Calculated properties

## NbPt3S3Se5 (P3m1), +1.5% uniaxial strain along [0001]
rVV10 results
average volume per atom: 22 Å³/atom

## ZnAl4As4Te (R3m)
SG4 results
average volume per atom: 24 Å³/atom

## rhombohedral GaInPSb (#160), +3% uniaxial deformation along [11-20]
DFT-PBEsol results
average volume per atom: 27 Å³/atom

## triclinic C6H7FO3 (#1), under an applied pressure of 1 GPa
HSE06+D3 results
average volume per atom: 8 Å³/atom
measured: C6H7FO3 (P1) at ambient pressure: volume = 8.39 Å³/atom (150 K, diffraction)

## tetragonal TiAuLaO4 (#129), under an applied pressure of 9 GPa
PET-OMAD-S (machine-learned potential) results
average volume per atom: 12 Å³/atom

## cubic NbFePb2O6 (#225)
PET-OMat-S (machine-learned potential) results
remark: not the ground state
average volume per atom: 13 Å³/atom

## monoclinic Ca2SOCl2 (#5)
HSE06+D3 results
average volume per atom: 23 Å³/atom

## tetragonal AuCs2H5 (#107)
SevenNet-l3i5 (machine-learned potential) results
average volume per atom: 23 Å³/atom

## tetragonal Ga2Pt2La (#129)
hybrid DFT (HSE06) results
average volume per atom: 19 Å³/atom

## rhombohedral BiOsCa2O6 (#148)
DFT-PBEsol results
remark: doubtful: the cell isn't fully relaxed
average volume per atom: 13 Å³/atom

## tetragonal Nb2MnO6 (#136)
DFT (r2SCAN) results
average volume per atom: 12 Å³/atom
measured: Nb2MnO6 (Pbcn): volume = 11.73 Å³/atom (diffraction)

## monoclinic Be2F3I (#8), +0.5% uniaxial deformation along [010]
rev-vdW-DF2 results
average volume per atom: 19 Å³/atom

## rhombohedral Sn2Ge5S7 (#166)
DFT-PBEsol results
average volume per atom: 20 Å³/atom

## orthorhombic InAl3As3Bi (#38)
hybrid DFT (HSE06) results
average volume per atom: 26 Å³/atom

## rhombohedral Lu8O8H7F (#160)
DFT-PBEsol results
average volume per atom: 12 Å³/atom

## monoclinic Ga7P2As3Sb2 (#8)
WC results
average volume per atom: 24 Å³/atom

## rhombohedral Mo2Sb3 (#167)
HSE12 results
average volume per atom: 22 Å³/atom

## wolframite-type InVO4 (P2/c), +0.8% biaxial strain in the (001) plane
DFT (r2SCAN) results
average volume per atom: 11 Å³/atom
measured: unstrained InVO4 (Cmcm): volume = 13.53 Å³/atom (diffraction)

## hexagonal NbS2 (#194)
rVV10 results
average volume per atom: 20 Å³/atom

## monoclinic AuNb2 (#12)
hybrid DFT (HSE06) results
average volume per atom: 18 Å³/atom

## cubic GaLi2Ca (#225)
PET-OMAD-S (machine-learned potential) results
average volume per atom: 19 Å³/atom

## tetragonal TaNb4C5 (#87)
PET-OMat-S (machine-learned potential) results
average volume per atom: 11 Å³/atom

## RbVS2 (R-3m)
PET-OMat-S (machine-learned potential) results
average volume per atom: 22 Å³/atom

## orthorhombic Cu8CoTi7 (#25), -3% uniaxial deformation along [001]
DFT (r2SCAN) results
average volume per atom: 14 Å³/atom